First-principles data

Formula & Symmetry & Case & Theory & Remark & Result & experimental value \\
\hline
MoAs2 & Fd-3m, No. 227 & - & HSE06 & - & formation energy 0.67 eV/atom & - \\
Bi3ScSe3Te3 & R3m, No. 160 & - & optPBE-vdW & - & harmonic average of the effective mass of holes over crystal directions 0.475 m_0 & - \\
Hf3SSe5 & P31m, No. 157 & - & rVV10 & - & bulk modulus B0 36 GPa & - \\
CuAl5 & P4/mmm, No. 123 & - & HSE06 & doubtful: it includes the strain energy of another functional's geometry & formation energy -0.05 eV/atom & - \\
PbVAsO6 & P312, No. 149 & - & TASK & - & harmonic average of the effective mass of holes over crystal directions 0.630 m_0 & - \\
Cs6Te2SeS & P3, No. 143 & - & r2SCAN & - & frequency of the lowest Γ-point optical mode (negative values denote imaginary frequencies) 39.80 cm^-1; ⟨ε∞⟩ 3.653; directionally averaged long-wavelength refractive index 1.911; linear birefringence (e-ray index minus o-ray index) 0.034 & - \\
Cd2ZnTe3 & P3m1, No. 156 & - & HSE06 & - & computed smallest direct gap 1.542 eV & - \\
Pd5SiP & P4/mmm, No. 123 & - & PBEsol & - & volume 14.3 Å3/atom & - \\
Ta2Zr3VN6 & P-6m2, No. 187 & - & PBEsol & - & bulk modulus B0 299 GPa & - \\
ZrPdGe & P63mc, No. 186 & - & LDA & - & DOS near EF (about ±0.2 eV) 0.290 states/eV per atom & - \\
NiZnSi & Imma, No. 74 & - & PBEsol & - & DOS near EF (about ±0.2 eV) 0.477 states/eV per atom; Hill shear modulus 61.11 GPa; VRH-averaged elastic modulus E 159.9 GPa; Poisson's ratio from the Hill-averaged bulk and shear moduli 0.308; aggregate compressional wave velocity VP 5.984 km/s; polycrystalline transverse sound velocity 3.151 km/s & - \\
TiAu4 & I4/m, No. 87 & (110) in-plane biaxial strain of +0.8% & mBEEF & - & volume 16.6 Å3/atom & - \\
LuHBr & R-3m, No. 166 & same cell size and shape as LuHCl & vdW-DF-cx & - & DOS near EF (about ±0.2 eV) 0.128 states/eV per atom & - \\
NiBi2 & C2/m & +1.6% uniaxial strain along [001] & PBEsol & without LO-TO splitting & top zone-centre optical mode 218 cm^-1 & - \\
Ba10InGa & I4/mmm, No. 139 & - & LDA & - & computed electronic band gap 0.00 eV & - \\
KInS & P21/m & - & r2SCAN & - & harmonic average of the effective mass of holes over crystal directions 0.609 m_0 & - \\
Ga4Al2N3P3 & C222, No. 21 & - & MACE-MPA-0 (machine-learned potential) & - & θD from the mean sound velocity 422.7 K & - \\
Mn2CoAl & F-43m, No. 216 & (110) in-plane biaxial strain of -3% & PBEsol & doubtful & net magnetic moment μ 0.50 μB per atom & unstrained Mn2CoAl (F-43m): saturation moment per atom = 0.4825 μB (polycrystal, spontaneous magnetisation from isotherms at 2 K up to 10 T) \\
BeZn2HgTe4 & P-42m, No. 111 & - & PET-OMat-S (machine-learned potential) & - & bulk modulus B0 44 GPa & - \\
CdSe & P42/mnm, No. 136 & same cell size and shape as CdS & HSE06 & - & average nearest-neighbor distance ⟨dNN⟩ 2.519 Å; mean bond length between the Se site and its 4 nearest neighbours 2.556 Å & - \\
Hf2TaCN2 & I4/mmm & - & r2SCAN-L & - & formation energy -1.47 eV/atom & - \\
KCu3SSe & P3m1, No. 156 & - & PET-OMAD-S (machine-learned potential) & - & volume 23.7 Å3/atom & - \\
Sr2Sb2O2S3 & C2/m, No. 12 & (001) in-plane biaxial strain of +1.2% & r2SCAN & - & frequency of the lowest Γ-point optical mode (negative values denote imaginary frequencies) -89.15 cm^-1; ⟨ε∞⟩ 7.817; directionally averaged long-wavelength refractive index 2.796 & - \\
BaCaSiBi & Pmmm, No. 47 & - & r2SCAN+SOC & - & DOS near EF (about ±0.2 eV) 0.494 states/eV per atom; mean carrier speed at the Fermi energy 6.988 10⁵ m/s & - \\
CaScPt2Ga2 & P-3m1, No. 164 & same cell size and shape as SrScPt2Ga2 & r2SCAN & - & average nearest-neighbor distance ⟨dNN⟩ 2.738 Å; mean bond length between the Ca site and its 14 nearest neighbours 3.422 Å & - \\
PdPtNi2Ge2 & P4mm, No. 99 & - & PET-OMat-S (machine-learned potential) & - & frequency of the lowest Γ-point optical mode (negative values denote imaginary frequencies) 83.08 cm^-1 & - \\
TaNi2 & P6/mmm, No. 191 & same cell size and shape as MoNi2 & LDA & - & DOS near EF (about ±0.2 eV) 1.092 states/eV per atom; mean carrier speed at the Fermi energy 3.826 10⁵ m/s; max. atomic spin moment ms 0.000 μB & - \\
LiMgPtSb & F-43m & - & HSE06 & - & computed electronic band gap 0.00 eV & - \\
Sr4PtAu & P4/mmm, No. 123 & - & r2SCAN & - & crystallographic density Dx 5.862 g/cm³; average nearest-neighbor distance ⟨dNN⟩ 3.224 Å; cell parameter a 5.295 Å; lattice parameter c 7.503 Å; mean bond length between the Pt site and its 8 nearest neighbours 3.213 Å & - \\
A-type La2O3 & - & [1-100] axis strained uniaxially by -1% & vdW-DF-cx & - & computed electronic band gap 3.83 eV & unstrained La2O3 (P-3m1): band gap = 6.0 eV \\
YAgAu2 & I4/mmm, No. 139 & - & MACE-MPA-0 (machine-learned potential) & - & frequency of the lowest Γ-point optical mode (negative values denote imaginary frequencies) 64.68 cm^-1 & - \\
SnMoS4 & Cm, No. 8 & - & r2SCAN & - & DOS near EF (about ±0.2 eV) 0.297 states/eV per atom & - \\